First-principles data

LiRh2As (Fm-3m), pressure: 6 GPa by optB88-vdW → min. optical phonon freq. at Γ (imag. as negative) 170.8 cm^-1
Ni2Cu3Al3 (C2/m) by PET-OMat-S (machine-learned potential) → min. optical phonon freq. at Γ (imag. as negative) 68.57 cm^-1
AgCuRu2 (Pmmm) by PBEsol → min. optical phonon freq. at Γ (imag. as negative) 95.63 cm^-1
TlBr, 2D slab by SCAN → min. optical phonon freq. at Γ (imag. as negative) 24.35 cm^-1
MoTe2, 2D slab, uniaxial ΔL/L_0 = +0.8% along the in-plane direction orthogonal to a shortest lattice vector by Stillinger-Weber (force field) → min. optical phonon freq. at Γ (imag. as negative) 116.8 cm^-1
ordered Cs0.5Na0.5Cl (R-3m), under biaxial strain of +1.5% in the (0001) plane by PBE → min. optical phonon freq. at Γ (imag. as negative) 65.84 cm^-1, orientationally averaged electronic relative permittivity ε_r,∞ 2.488
alpha-Si3N4 by PBEsol → min. optical phonon freq. at Γ (imag. as negative) 191.2 cm^-1, orientationally averaged electronic relative permittivity ε_r,∞ 4.320, static refractive index n(0) averaged over directions 2.079, linear birefringence (e-ray index minus o-ray index) -0.015 [measured: refractive index = 2.1 (α, single crystal); Si3N4 (P63/m): electronic permittivity = 4]
lanarkite-type Pb2MoO5 by PBEsol → min. optical phonon freq. at Γ (imag. as negative) 27.25 cm^-1, orientationally averaged electronic relative permittivity ε_r,∞ 4.774, static refractive index n(0) averaged over directions 2.185 [measured: refractive index = 2.18 (single crystal, at 633 nm)]
HfSiO4 (Cmmm) by PBEsol → min. optical phonon freq. at Γ (imag. as negative) 141.8 cm^-1, orientationally averaged electronic relative permittivity ε_r,∞ 4.320, static refractive index n(0) averaged over directions 2.078 [measured: HfSiO4 (phase not stated): electronic permittivity = 3.8]
LiBiS3 (R-3c) by SevenNet-l3i5 (machine-learned potential) (remark: doubtful: it relaxed to a cell whose proportions differ from the given one's by over 8%) → min. optical phonon freq. at Γ (imag. as negative) -108.2 cm^-1
ordered Ga0.5Al0.5As0.5Sb0.5 (Pmm2) by PET-MAD-S 1.6 (machine-learned potential) → min. optical phonon freq. at Γ (imag. as negative) 74.60 cm^-1
SnGe4C (P2_1) by MACE-MPA-0 (machine-learned potential) → min. optical phonon freq. at Γ (imag. as negative) 56.84 cm^-1
Fe2CoCu (Pmmm) by PET-OMat-S (machine-learned potential) → min. optical phonon freq. at Γ (imag. as negative) 121.3 cm^-1
CoCuSnBi (P3m1) by PET-OMat-S (machine-learned potential) → min. optical phonon freq. at Γ (imag. as negative) 106.4 cm^-1
C15 ZrZn2 by r2SCAN+SOC → min. optical phonon freq. at Γ (imag. as negative) 107.8 cm^-1
B2NP (R3m), under biaxial strain of -2% in the (0001) plane by GFN1-xTB (tight binding) → min. optical phonon freq. at Γ (imag. as negative) 280.5 cm^-1